Formula	Space group	Case	Functional	Remark	Result	experiment
tetragonal Mn3AgN	No. 115	-	DFT (r2SCAN)	-	D(E) averaged from about 0.4 eV below to about 0.4 eV above E_F 0.494 states/eV per atom; maximum spin magnetic moment on a single atom 3.542 μB	Mn3AgN (Pm-3m): ordered moment = 3.1 μB (powder, for Mn, 4.2 K, neutron diffraction)
CdSnS2	P4/mmm	-	rev-vdW-DF2	-	D(E) averaged from about 0.4 eV below to about 0.4 eV above E_F 0.157 states/eV per atom	-
trigonal NiCu3Al6	No. 156	neutral vacancy on the aluminum sublattice (site 1 of 6), 30 atoms per supercell	DFT-PBEsol	-	D(E) averaged from about 0.4 eV below to about 0.4 eV above E_F 0.201 states/eV per atom	-
tetragonal Ba2MgAl3Ge4	No. 115	neutral vacancy on the germanium sublattice (site 2 of 3), 30 atoms per supercell	DFT (r2SCAN)	-	D(E) averaged from about 0.4 eV below to about 0.4 eV above E_F 0.241 states/eV per atom	-
monoclinic In4N3As	No. 8	-	DFT-PBEsol	-	D(E) averaged from about 0.4 eV below to about 0.4 eV above E_F 0.096 states/eV per atom	-
La2RhNi3Si4	P-4m2	-	GAM	-	D(E) averaged from about 0.4 eV below to about 0.4 eV above E_F 0.627 states/eV per atom	-
VW5N6	P-6m2	C substituting for N (site 1 of 3), 1 in 24	LDA+U	-	D(E) averaged from about 0.4 eV below to about 0.4 eV above E_F 0.480 states/eV per atom	-
Ni3Au2Zn3	P-4m2	Li substituting for Au (next to 4 Ni and 8 Zn), 25% Li	WC	doubtful: the k-mesh, or the interpolation on it, may be too coarse	D(E) averaged from about 0.4 eV below to about 0.4 eV above E_F 0.542 states/eV per atom	-
orthorhombic Ca6AgGa5	No. 65	neutral calcium self-interstitial, 36 atoms per supercell	DFT (r2SCAN)	-	D(E) averaged from about 0.4 eV below to about 0.4 eV above E_F 0.468 states/eV per atom	-
monoclinic RhIr2Te6	No. 12	antimony at the iridium position, 1 out of 12	DFT-PBEsol	-	D(E) averaged from about 0.4 eV below to about 0.4 eV above E_F 0.335 states/eV per atom	-
rhombohedral Mg4RhPd2Ag	No. 166	neutral silver on the palladium site, 32 atoms per supercell	OFR2	-	D(E) averaged from about 0.4 eV below to about 0.4 eV above E_F 0.401 states/eV per atom	-
orthorhombic Ba4Mg3	No. 65	aluminum at the magnesium position, 1 out of 12	DFT (r2SCAN)	-	D(E) averaged from about 0.4 eV below to about 0.4 eV above E_F 1.285 states/eV per atom	-